Calculated properties

| compound | space group | system | functional | remark | result | expt. |
|---|---|---|---|---|---|---|
| κ-Fe3AlC | Pm-3m | - | rev-vdW-DF2 | - | net magnetic moment μ 0.60 μ_B/atom | - |
| B3 MgS | - | - | PBE+D3(BJ) | - | cell volume per atom 22.2 Å3/atom | MgS (Fm-3m): volume 17.61 Å³/atom (diffraction) |
| Lu-Ir-Ni compound Lu2IrNi | Fm-3m | - | r2SCAN | - | cell volume per atom 18.2 Å3/atom | - |
| CrNbN2 | P4/mmm | +1.6% uniaxial strain along [001] | PBEsol | - | cell volume per atom 9.8 Å3/atom | - |
| lead beryllium sulfide PbBeS2 | R3m | - | MACE-MPA-0 (machine-learned potential) | without LO-TO splitting | maximum zone-center phonon frequency (no LO-TO splitting) 427 cm-1 | - |
| calcium hafnium oxide CaHfO3 | Pm-3m | lattice fixed to that of CaTiO3 | HSEsol | - | computed band gap 5.44 eV | - |
| Ge1 O6 Si2 | C2 | -2.4% (001) biaxial strain | PBEsol | - | unit-cell parameter a 8.451 Å; unit cell dimension b 4.801 Å; c lattice constant 5.549 Å; crystallographic density Dx 3.316 g/cm³; mean nearest-neighbour (NN) spacing 1.634 Å; d_min(Ge–first shell) 1.738 Å | - |
| simple cubic Si | - | at 2.5 GPa | GFN1-xTB (tight binding) | - | average DOS within approximately ±0.2 eV of the Fermi level 0.617 states/eV per atom; average electron speed at the Fermi level 8.184 10⁵ m/s | - |
| hafnium tin oxide Hf3SnO8 | P-4m2 | - | r²SCAN0 | - | computed direct gap Eg,dir 5.403 eV | - |
| lead tin selenide Pb4SnSe5 | I4/mmm | +2.4% (001) biaxial strain | HSE06 | - | computed band gap 0.46 eV | - |
| manganese indium oxide Mn3InO6 | R3 | - | PBEsol | not the ground state | crystallographic density Dx 5.889 g/cm³; mean nearest-neighbour (NN) spacing 1.985 Å; unit-cell parameter a 5.157 Å; c lattice constant 13.80 Å; average of the 6 shortest interatomic distances from the Mn site 2.020 Å | - |
| Fe-Pt-Ni compound FePtNi6 | P4/mmm | - | PBE | - | E_form -0.07 eV/atom | - |